[HSE06] TlTeI3 (P21/c): calculated band gap = 1.80 eV
[HSE06] PbCu2CdTe3S (Cm): calculated band gap = 0.00 eV
[HSE06] Te2Se (P63mc): calculated band gap = 0.80 eV
[GW (G0W0@r2SCAN)] CaMg2P2 (P-3m1), start: r²SCAN: calculated band gap = 2.62 eV
[r²SCAN] MnFe5Ge3 (P-31m): calculated band gap = 0.00 eV
[DD-r2SCANH with spin-orbit coupling] CsMgH3 (R-3m): calculated band gap = 5.08 eV
[HSE06] Sr2CuGaO3S (P4/nmm): calculated band gap = 2.06 eV; vs experiment: band gap = 2.43 eV (powder, diffuse reflectance)
[HSE06] K2NiF4-type calcium orthosilicate: calculated band gap = 6.13 eV
[HSE06] Sr4In2O7 (P21/c): calculated band gap = 3.28 eV
[HSE06] Mg2VO3 (P-3m1): calculated band gap = 3.22 eV
[HSE06] MgZr2O5 (Cmcm): calculated band gap = 6.03 eV
[HSE06] As2P3Se9 (P21/c): calculated band gap = 2.23 eV
[TASK] GaNb3O9 (Pmc21): calculated band gap = 3.57 eV
[DD-r2SCANH with spin-orbit coupling] Cu2InAlTe4 (I-4): calculated band gap = 1.30 eV
[HSE06] SrSmCoO4 (I4mm) (remark: 4f levels left out): calculated band gap = 2.92 eV
[HSE06] AgHg2GaS4 (I-42m): calculated band gap = 1.19 eV
[HSE06] monazite-type CaSeO4 (P21/c): calculated band gap = 5.89 eV
[r²SCAN] Ag4TeSe2 (P1): calculated band gap = 0.49 eV
[r²SCAN] Cs2RuO4 (cesium ruthenate(VI)) (Pnma): calculated band gap = 1.38 eV
[HSE06] BaSb2O(BO3)2 (Cmcm): calculated band gap = 4.23 eV
[DD-r2SCANH with spin-orbit coupling] AgMgAlTe3 (Cm): calculated band gap = 1.98 eV
[an optimally tuned hybrid with spin-orbit coupling] antiperovskite Mg3SbN: calculated band gap = 1.39 eV; vs experiment: Mg3SbN (Pm-3m): smallest direct gap = 1.3 eV (film, 295 K, optical absorption onset)
[HSE06] CdBe2Te3 (Cc): calculated band gap = 2.70 eV
[r²SCAN] LiCeTiO4 (P4/nmm): calculated band gap = 0.00 eV